We ran r2SCAN on intermetallic CaLa₂Cu₉ (space group R3̄m, No. 166) and found that its optical absorption per unit volume of a small spherical particle in water between 400 and 700 nm is 21 μm²/μm³ and its optical absorption per unit volume of a small spherical particle in water between 700 and 1350 nm is 3.7 μm²/μm³.
When intermetallic Hf₃Pt₁₂Ga (space group P4/mmm, No. 123) is calculated with r2SCAN, the ε″ (interband, 3 eV) is 24 and the ε″ (interband, 5 eV) is 11.
When hafnium zirconium cobalt silicide (HfZrCoSi₂) (space group C2/m, No. 12) is calculated with r2SCAN, the average QTAIM atomic volume of Hf is 13.7 Å^3, the average QTAIM atomic volume of Zr is 15.2 Å^3, the average QTAIM atomic volume of Co is 13.9 Å^3 and the average QTAIM atomic volume of Si is 17.9 Å^3.
When Pd (space group Fm-3m) is calculated with r2SCAN, the optical absorption per unit volume of a small spherical particle in water between 400 and 700 nm is 14 μm²/μm³ and the optical absorption per unit volume of a small spherical particle in water between 700 and 1350 nm is 2.8 μm²/μm³.
When Cu6Zn (space group R-3) is calculated with r2SCAN, the average QTAIM atomic volume of Cu is 11.7 Å^3 and the average QTAIM atomic volume of Zn is 11.8 Å^3.
When lead technetium iodide (PbTcI₆) (space group C2/m, No. 12) is calculated with r²SCAN+rVV10, the density of states effective mass for electrons is 6.4 m0, the CB effective density of states at 300 K is 4.1e+20 per cm³, the E(next same-spin CB) − E(lowest CB) is 0.00 eV, the effective mass of a hole (m*_h) is 1.1 m0, the DOS effective mass m*_DOS (holes) is 1.6 m0 and the effective density of states in the valence band at 300 K is 5.3e+19 per cm³.
We ran r²SCAN+U on ZnVO(SeO3)2 (space group P21/c) and found that its m_e*[001] is 1.1 m0 and its m_e* (⊥ bc) is 6.9 m0.
When intermetallic CuAu₄Al (space group Cmmm, No. 65) is calculated with r2SCAN, the Cu 3d partial density of states at the Fermi level per eV per Cu atom is 0.094, the Au 5d partial density of states at the Fermi level per eV per Au atom is 0.098 and the Al 3p partial density of states at the Fermi level per eV per Al atom is 0.41.
When YScO2Se (space group P21/m) is calculated with r²SCAN with spin–orbit coupling, the r²SCAN bandgap including SOC is 2.67 eV.
We ran r2SCAN on intermetallic ZnGa₂Al₃ (space group P1̄, No. 2) and found that its Al 3p orbital occupancy per atom is 2.1 and its occupied Al 3p band center relative to the Fermi level is -4.71 eV.
We ran r2SCAN on YRh2In (space group Fm-3m) and found that its reflectivity for light of wavelength 450 nm is 45 %, its reflectivity for light of wavelength 550 nm is 49 %, its reflectivity for light of wavelength 633 nm is 41 % and its reflectivity for light of wavelength 650 nm is 42 %.
We ran r2SCAN on Ti4Mn3Ga (space group Pmmm) and found that its average Bader charge of Ti is 1.09 e, its average Bader charge of Mn is -1.06 e and its average Bader charge of Ga is -1.17 e.
When LiYbAlF6 (space group P-31c) is calculated with r2SCAN, the B_0 is 74 GPa.
When GaTeF (space group Pnnm, No. 58) is calculated with r²SCAN+rVV10, the B_0 is 28 GPa.
When Ca₂CuO₂I (space group R3̄m, No. 166) is calculated with r²SCAN shifted to the HSE06 gap, the threshold energy for direct absorption of 1 per micrometer is 3.88 eV, the calculated optical absorption onset relative to E_g is 0.33 eV, the threshold energy for direct absorption of 10 per micrometer is 4.07 eV, the α_dir(589 nm) is 0.00 per μm and the limiting efficiency of a 0.5-micrometre-thick solar cell based on the direct absorption spectrum is 0.1 %.
When MnSb₂O₆ (space group C2/m, No. 12) is calculated with HSE06, the max abs(m) in Mn atomic spheres is 4.08 μ_B. In experiments on MnSb2O6 (P321), the ordered moment is 4.12 μB (for Mn, 6 K, neutron powder diffraction).
We ran HSE06 on CuGaTeS (space group I2₁2₁2₁, No. 24) and found that its calculated E_g is 1.32 eV.
We ran r2SCAN on intermetallic RhPt₂Cu (space group P4/mmm, No. 123) and found that its magnetic moment is 0.46 μB per atom.
When intermetallic Ca₂NiCuGa (space group Imm2, No. 44) is calculated with r2SCAN, the ρλ along the worst axis is 34.6 ×10⁻¹⁶ Ω m².
We ran r2SCAN on intermetallic PrGa₂Al₂ (space group I4/mmm, No. 139) and found that its ε″ (interband, 0.5 eV) is 44, its ε″ (interband, 0.75 eV) is 32, its ε″ (interband, 1 eV) is 32, its ε″ (interband, 1.25 eV) is 40, its ε″ (interband, 1.5 eV) is 32 and its ε″ (interband, 2 eV) is 26.
When Y3ZnSi2 (space group Pnma) is calculated with r2SCAN, the closest Zn–Si contact distance is 2.48 angstrom, the closest Y–Zn contact distance is 2.86 angstrom and the closest Y–Si contact distance is 2.94 angstrom.
When chromium selenide (CrSe₂) (space group P6₃/mmc, No. 194) is calculated with r2SCAN, the average on-site plus induced spin moment μ_s per Cr is 1.65 μ_B.
We ran r2SCAN on scandium magnesium titanium nitride (ScMgTi₂N) (space group P4/mmm, No. 123) and found that its principal component of the electric field gradient at the scandium site is -5.09 ×10²¹ V/m², its scandium electric field gradient (EFG) asymmetry parameter is 0.02, its magnitude of the Sc quadrupole coupling constant is 27.1 MHz, its highest nuclear quadrupole resonance frequency of scandium is 5.80 MHz, its principal component of the electric field gradient at the magnesium site is -0.08 ×10²¹ V/m² and its magnesium electric field gradient (EFG) asymmetry parameter is 0.46.
When Sc5NiRu4 (space group P4/mmm) is calculated with r2SCAN, the average QTAIM atomic volume of Sc is 10.2 Å^3, the average QTAIM atomic volume of Ni is 19.8 Å^3 and the average QTAIM atomic volume of Ru is 22.7 Å^3.